Computed values

With RPBE+D3, we obtain for cubic perovskite LaAlO$_{3}$ ((111) plane strained biaxially by -2%) a strain energy of 13.03 meV atom⁻¹ and an average in-plane stress (tensile positive) of -9.437 GPa.
With DFT (PBE), we obtain for orthorhombic SnMoS$_{4}$ in Imma, orthorhombic (remark: doubtful: it includes the strain energy of another functional's geometry) an E$_{f}$ of -0.42 eV/atom.
With r2SCAN meta-GGA, we obtain for monoclinic Zr$_{2}$CN in C2/m, monoclinic ((001) plane strained biaxially by +1.2%) a volume per atom of 12.8 Å³/atom.
Calculations on trigonal ordered Mg$_{0.25}$Cd$_{0.75}$S$_{0.5}$Se$_{0.5}$ in P3m1, trigonal with PET-OMAD-S (machine-learned potential) yield a modulus of rigidity (Hill average) of 15.03 GPa, a Hill-averaged Young's modulus of 41.25 GPa, a stiffness matrix element C11 of 74.75 GPa, a stiffness matrix element C12 of 46.33 GPa, a stiffness matrix element C13 of 39.68 GPa and a stiffness matrix element C33 of 83.49 GPa.
With PBEsol+D3(BJ), we obtain for orthorhombic In$_{2}$GaTe$_{2}$Se in Immm, orthorhombic (under 3 GPa) a near-Fermi-level density of states (DOS, window half-width ≈ 0.2 eV) of 0.344 states/eV per atom.
As measured, CuO (C2/c) has a volume of 10.11 Å³/atom (diffraction). With DFT-LDA, we obtain for tetragonal CuO in P4$_{2}$/mnm, tetragonal a volume per atom of 11.2 Å³/atom.
Calculations on orthorhombic ordered Cd$_{0.5}$Hg$_{0.5}$Te in Pmn2$_{1}$, orthorhombic with PET-OMat-S (machine-learned potential) yield a volume per atom of 36.7 Å³/atom.
In the lab, unstrained Cu (Fm-3m) shows a volume of 11.50 Å³/atom (diffraction). With MACE-MPA-0 (machine-learned potential), we obtain for hcp Cu ((11$\bar{2}$0) plane strained biaxially by +1%) a volume per atom of 12.2 Å³/atom.
Calculations on orthorhombic RbSrFeO$_{3}$ in Cmce, orthorhombic with PBE+U yield a cell length a of 5.865 angstrom, a unit-cell parameter b of 11.47 angstrom and a lattice parameter c of 12.54 angstrom.
Calculations on cubic AgZn in Pm$\bar{3}$m, cubic (cell parameters taken from HfZn) with DFT (PBEsol) yield a bulk modulus K of 52 GPa.
With MEAM (force field), we obtain for monoclinic NiTi in P2$_{1}$/m, monoclinic ((010) plane strained biaxially by -3%) (remark: doubtful: it relaxed to a cell whose proportions differ from the given one's by over 8%) a softest optical mode frequency at q = 0 (negative if unstable) of 200.5 cm⁻¹.
With r2SCAN meta-GGA, we obtain for rhombohedral ordered W$_{0.5}$Mo$_{0.5}$ in R3, rhombohedral ((10$\bar{1}$0) plane strained biaxially by -2.4%) a lattice parameter c of 8.530 angstrom, a ρ of 14.79 g/cc, a mean nearest-neighbor separation of 2.566 angstrom, a shortest W–neighbor distance in the first coordination shell of 2.494 angstrom, a d$_{max}$ from W to its first coordination shell of 3.159 angstrom and a lattice strain perpendicular to the (10$\bar{1}$0) planes of 2.607 %.
Experimentally, V (Im-3m) at ambient pressure has a volume of 13.85 Å³/atom (300 K, diffraction). Calculations on cubic V in Im$\bar{3}$m, cubic (under 7.5 GPa) with DFT (PBEsol) yield a volume per atom of 12.5 Å³/atom.
Calculations on tetragonal ordered In$_{0.25}$Ga$_{0.25}$Al$_{0.5}$Sb in P$\bar{4}$m2, tetragonal with DFT-LDA yield a polycrystalline transverse sound velocity of 2.415 km/s and a Θ$_{D}$ (elastic) of 258.9 K.
Calculations on tetragonal FeNiN in P4/mmm, tetragonal ((001) plane strained biaxially by +1.5%) with DFT (PBE) yield a lattice strain perpendicular to the (001) planes of -0.705 %.
With r2SCAN meta-GGA, we obtain for MgZn3O4 in R-3m a volume per atom of 9.6 Å³/atom.